DFT results

[r2SCAN] cubic AlZnPdTi [F-43m, cubic], v_Al^{×}, 32-atom host supercell: D(E) averaged from about 0.4 eV below to about 0.4 eV above EF = 0.410 states/eV per atom
[r²SCAN+D3(BJ)-ATM] D022 Pd3Nb, Au_Pd (site 1 of 2), 1 of 27 replaced: D(E) averaged from about 0.4 eV below to about 0.4 eV above EF = 0.478 states/eV per atom
[optB88-vdW] IrCu3 [P63/mmc], neutral Ir vacancy, 24-atom cell: D(E) averaged from about 0.4 eV below to about 0.4 eV above EF = 0.817 states/eV per atom
[LDA] Ba2Pd6SnP [R-3m], neutral Ba vacancy, 30-atom cell (remark: doubtful: the average over energy may be far from the value at the Fermi level itself, and can even change the other way): D(E) averaged from about 0.4 eV below to about 0.4 eV above EF = 0.391 states/eV per atom
[PBEsol] 4Hb-tantalum disulfide [P63/mmc, hexagonal], Nb_Ta (site 1 of 2), 1 of 12 replaced: D(E) averaged from about 0.4 eV below to about 0.4 eV above EF = 0.531 states/eV per atom
[PBEsol] trigonal Al2WTi3C2 [P3m1, trigonal], W_Al^{×} (next to 6 Al and 6 Ti), 32-atom host supercell: D(E) averaged from about 0.4 eV below to about 0.4 eV above EF = 0.490 states/eV per atom
[rev-vdW-DF2] tetragonal AlGa3Pd4Sr2 [P-4m2, tetragonal]: D(E) averaged from about 0.4 eV below to about 0.4 eV above EF = 0.532 states/eV per atom
[r2SCAN] cubic W3Ge [Pm-3n, cubic], v_Ge^{×}, 32-atom host supercell: D(E) averaged from about 0.4 eV below to about 0.4 eV above EF = 0.418 states/eV per atom
[PBEsol] hexagonal Mo5Ge3C [P63/mcm, hexagonal], v_Ge^{×}, 36-atom host supercell: D(E) averaged from about 0.4 eV below to about 0.4 eV above EF = 0.778 states/eV per atom
[AM05] rocksalt indium monotelluride (remark: doubtful: the k-mesh, or the interpolation on it, may be too coarse): D(E) averaged from about 0.4 eV below to about 0.4 eV above EF = 0.459 states/eV per atom
[LDA] RhCo3N [Pm-3m], neutral Co-on-Rh antisite, 40-atom cell: D(E) averaged from about 0.4 eV below to about 0.4 eV above EF = 1.391 states/eV per atom, spin polarization near EF = -42.88 %, net spin magnetic moment per cell = 43.65 μ_B, highest spin moment of any atom = 1.942 μ_B
[AM05] Ti2Pt9Zn [P4/mmm], neutral Ti vacancy, 24-atom cell: D(E) averaged from about 0.4 eV below to about 0.4 eV above EF = 0.710 states/eV per atom
[PBEsol] tetragonal AlZn [P4/mmm, tetragonal], Mg_Zn, 1 of 16 replaced: D(E) averaged from about 0.4 eV below to about 0.4 eV above EF = 0.328 states/eV per atom
[PBEsol] EuAuAs [P63/mmc]: D(E) averaged from about 0.4 eV below to about 0.4 eV above EF = 2.158 states/eV per atom, spin polarization near EF = 94.75 %, highest spin moment of any atom = 6.836 μ_B
[PBEsol] tetragonal CoIrGe4 [P4/mmm, tetragonal], In_Ir, 1 of 4 replaced: D(E) averaged from about 0.4 eV below to about 0.4 eV above EF = 0.412 states/eV per atom
[PBEsol] tetragonal Cu2AuPt9 [P4/mmm, tetragonal], v_Pt^{×} (site 2 of 4), 48-atom host supercell: D(E) averaged from about 0.4 eV below to about 0.4 eV above EF = 0.946 states/eV per atom
[r²SCAN+D3(BJ)+SOC] rhombohedral Al3Mo2V2 [R-3m, rhombohedral], W_Mo, 1 of 8 replaced: D(E) averaged from about 0.4 eV below to about 0.4 eV above EF = 0.572 states/eV per atom
[PBEsol] tetragonal In5MnLa [P4/mmm, tetragonal]: D(E) averaged from about 0.4 eV below to about 0.4 eV above EF = 0.620 states/eV per atom, spin polarization near EF = -28.70 %, highest spin moment of any atom = 3.080 μ_B
[r²SCAN+rVV10] cubic ZnPt6Sb [Fm-3m, cubic]: D(E) averaged from about 0.4 eV below to about 0.4 eV above EF = 0.523 states/eV per atom
[HISS] tetragonal AlCuRh14 [P4/mmm, tetragonal]: D(E) averaged from about 0.4 eV below to about 0.4 eV above EF = 0.678 states/eV per atom
[HSE06] cubic ZnAuLaCa [F-43m, cubic], Ni_Au, 1 of 8 replaced: D(E) averaged from about 0.4 eV below to about 0.4 eV above EF = 0.582 states/eV per atom
[HSE06] Ca3Cu2Al7 [C2/m], Fe substituting for Cu, 1 in 6: D(E) averaged from about 0.4 eV below to about 0.4 eV above EF = 0.329 states/eV per atom, spin polarization near EF = -2.70 %, net spin magnetic moment per cell = 2.914 μ_B, highest spin moment of any atom = 2.921 μ_B
[r2SCAN] Ca3Pd4Al4 [I-42m], neutral Al-on-Pd antisite, 33-atom cell: D(E) averaged from about 0.4 eV below to about 0.4 eV above EF = 0.413 states/eV per atom
[PBEsol] B4NP2As [Cm, No. 8], B-site Zn (next to 3 As and 1 P), 1 in 16: D(E) averaged from about 0.4 eV below to about 0.4 eV above EF = 0.073 states/eV per atom
[SOGGA] tetragonal AlFe2Si [P4/mmm, tetragonal]: D(E) averaged from about 0.4 eV below to about 0.4 eV above EF = 0.858 states/eV per atom
[r2SCAN] hexagonal Zn5Au [P-62m, hexagonal], Al_Zn (next to 3 Au and 9 Zn), x_Al = 6.67%: D(E) averaged from about 0.4 eV below to about 0.4 eV above EF = 0.191 states/eV per atom
[r²SCAN+D3(BJ)-ATM+SOC] trigonal ScMgSe2 [P-3m1, trigonal], Cl_Se (next to 3 Mg and 3 Sc), 1 of 18 replaced: D(E) averaged from about 0.4 eV below to about 0.4 eV above EF = 0.390 states/eV per atom
[HSE06] tetragonal manganese aluminum [P4/mmm, tetragonal], Bi_Mn, x_Bi = 12.5%: D(E) averaged from about 0.4 eV below to about 0.4 eV above EF = 0.422 states/eV per atom, spin polarization near EF = -30.46 %, net spin magnetic moment per cell = 26.17 μ_B, highest spin moment of any atom = 4.068 μ_B
[r2SCAN] Ba6PtSb2 [P31m], As substituting for Sb, 1 in 6: D(E) averaged from about 0.4 eV below to about 0.4 eV above EF = 0.865 states/eV per atom
[HSE03] tetragonal Ga8AgMg2 [P4/mmm, tetragonal], v_Ga^{×} (site 2 of 3), 33-atom host supercell: D(E) averaged from about 0.4 eV below to about 0.4 eV above EF = 0.330 states/eV per atom
[PBEsol+SOC] Co2FeSi [Fm-3m]: D(E) averaged from about 0.4 eV below to about 0.4 eV above EF = 1.125 states/eV per atom, highest spin moment of any atom = 2.698 μ_B, largest magnitude of the atomic orbital moment μL = 0.067 μ_B; vs lab value: ordered moment 2.6 μB (L2_1 full Heusler, for Fe, 300 K, XMCD at L2)
[PBEsol] tetragonal Ru3NbSi2 [P4/mmm, tetragonal] (remark: doubtful): D(E) averaged from about 0.4 eV below to about 0.4 eV above EF = 0.530 states/eV per atom